Computed values

Task: estimate the optB88-vdW result for Na$_{12}$Au$_2$CuAgO$_8$ in Amm2, #38 (-3% biaxial strain in the (001) plane).
Answer: calculated min. direct gap 1.600 eV

Task: estimate the GW (G0W0@PBE) result for ZrO$_2$ (zirconium oxide) in P4$_2$/nmc, #137.
Answer: calculated min. direct gap 5.670 eV
In the lab, ZrO2 (tetragonal, P42/nmc) shows a smallest direct gap of 5.87 eV (film, nanostructure, 5 nm layers in Al2O3 nanolaminate, Al2O3 absorption subtracted, optical transmission and reflection).

Q: What does HSE06@PBE give for Sb$_2$O$_3$ in P$\bar{4}$2$_1$c, #114?
A: The calculated min. direct gap is 2.799 eV.
Experimentally, Sb2O3 (Pccn) has an optical gap of 3.32 eV (taking the transition as direct, at an unstated temperature, by diffuse reflectance, on a powder).

Task: estimate the HSE06@PBE result for Pb$_2$HfZrO$_6$ (lead hafnium zirconium oxide) in P4/mmm, #123 (at 5 GPa).
Answer: calculated min. direct gap 3.517 eV

Task: estimate the HSE06@PBE result for MgCdZnO$_3$ (magnesium cadmium zinc oxide) in Cm, #8.
Answer: calculated min. direct gap 2.425 eV

Task: estimate the HSE06 result for Ga$_6$P$_2$As$_3$Sb in Cm, #8.
Answer: calculated min. direct gap 1.165 eV

Task: estimate the HSE06@PBE result for cotunnite-type CaF$_2$.
Answer: calculated min. direct gap 9.962 eV
Measurements on CaF2 (Fm-3m) find a smallest direct gap of 12.1 eV (far-UV reflectance).

Task: estimate the HSE06@PBE result for ordered AlAs$_{0.5}$Sb$_{0.5}$ in R3m, #160.
Answer: calculated min. direct gap 1.192 eV

Task: estimate the r²SCAN result for WO$_3$ (tungsten oxide) in Pm$\bar{3}$m, #221 (+1.6% biaxial strain in the (110) plane).
Answer: calculated min. direct gap 1.913 eV
In experiments on unstrained WO3 (P21/c), the smallest direct gap is 3.5 eV (direct optical gap, photoelectrochemical).

Task: estimate the PBEsol result for ordered Si$_{0.5}$Ge$_{0.5}$ in P6$_3$/mmc, #194 (+2.4% uniaxial strain along [11-20]) (remark: doubtful: the gap is so narrow that the bands may be crossed or inverted).
Answer: calculated min. direct gap 0.360 eV

Task: estimate the PBEsol result for orthorhombic BaTiO$_3$.
Answer: calculated min. direct gap 2.405 eV
Experiment gives BaTiO3 (P4mm) a smallest direct gap of 3.05 eV (298 K, optical absorption).

Q: What does PBEsol give for ordered Hf$_{0.75}$Zr$_{0.25}$O$_2$ in P$\bar{4}$m2, #115 (-1.6% biaxial strain in the (100) plane)?
A: The calculated min. direct gap is 4.212 eV.

Task: estimate the HSE06 result for SnSi$_{11}$ (tin silicide) in R3, #146 (+1.5% biaxial strain in the (0001) plane).
Answer: calculated min. direct gap 1.256 eV

Q: What does HSE06 give for Y$_2$O$_3$ (yttrium oxide) in R3m, #160?
A: The calculated min. direct gap is 4.585 eV.
When Y2O3 (bixbyite, Ia-3) is measured, the band gap is 5.5 eV.

Q: What does LDA give for Ge2SSe in Pmn21 (+1.6% biaxial strain in the (010) plane)?
A: The calculated min. direct gap is 1.037 eV.
Measurements on unstrained Ge2SSe (alloy, Pnma) find a smallest direct gap of 1.38 eV (polarised absorption and photoreflectance).

Q: What does PBE give for BaHg2Si2Se7 in Pc (+1% biaxial strain in the (001) plane)?
A: The calculated min. direct gap is 1.068 eV.

Q: What does PBEsol give for monoclinic ordered InTe0.25Se0.25S0.5 in Pm, #6 ((001)-plane biaxial strain: -0.75%)?
A: The calculated min. direct gap is 1.133 eV.

Q: What does LDA give for Al$_3$PAsSb in P3m1, #156 (-1.5% biaxial strain in the (0001) plane)?
A: The calculated min. direct gap is 0.775 eV.

Task: estimate the HSE06 result for rutile SnO2 in P42/mnm.
Answer: calculated min. direct gap 2.303 eV
As measured, it has a band gap of 3.6 eV (n-type).

Task: estimate the HSE03 result for KNbO$_3$ (potassium niobium oxide) in Pm$\bar{3}$m, #221 (-1.2% uniaxial strain along [111]).
Answer: calculated min. direct gap 3.033 eV

Q: What does PBEsol give for LaYSc$_2$O$_6$ (lanthanum yttrium scandium oxide) in Fm$\bar{3}$m, #225 (on the lattice of LaYAl2O6)?
A: The calculated min. direct gap is 2.236 eV.

Task: estimate the SCAN result for rutile GeO$_2$ (+2.25% biaxial strain in the (110) plane, other dimensions held).
Answer: calculated min. direct gap 1.103 eV
In experiments on unstrained GeO2 (rutile, P42/mnm), the band gap is 4.68 eV.

Q: What does HSE06@PBE give for La$_2$MoO$_6$ (lanthanum molybdenum oxide) in P$\bar{3}$1m, #162?
A: The calculated min. direct gap is 3.451 eV.
As measured, La2MoO6 (I-42m) has a band gap of 3.65 eV (powder, absorption edge from reflection spectrum).

Q: What does PBE give for VPO$_5$ in P4/n, #85?
A: The calculated min. direct gap is 2.039 eV.

Task: estimate the PBEsol result for ZrPtS$_4$ (zirconium platinum sulfide) in P2/m, #10 (-4.5% uniaxial strain along [010], other dimensions held).
Answer: calculated min. direct gap 0.538 eV

Task: estimate the PBE result for InGaPAs in Cm.
Answer: calculated min. direct gap 0.187 eV

Q: What does HSE06@PBE give for PF4I in P4/nmm?
A: The calculated min. direct gap is 3.279 eV.

Task: estimate the HSE06@PBE result for La$_2$Se$_2$HI in Pmm2, #25 (-1% biaxial strain in the (100) plane).
Answer: calculated min. direct gap 1.254 eV

Q: What does HSE03 give for HfCl4 in P2/c?
A: The calculated min. direct gap is 4.993 eV.

Q: What does HSE06@PBE give for SnGeSi$_4$N$_8$ in Pm, #6 (-1.5% biaxial strain in the (001) plane)?
A: The calculated min. direct gap is 4.102 eV.

Task: estimate the r²SCAN result for GaP (gallium phosphide) in R$\bar{3}$m, #166 (+1% biaxial strain in the (11-20) plane).
Answer: calculated min. direct gap 1.543 eV
When unstrained GaP (phase not stated) is measured, the smallest direct gap is 2.77 eV (4 K).

Q: What does PBE+D3(BJ) give for GeS$_2$ in I$\bar{4}$2d, #122 (on the lattice of SiS2)?
A: The calculated min. direct gap is 2.303 eV.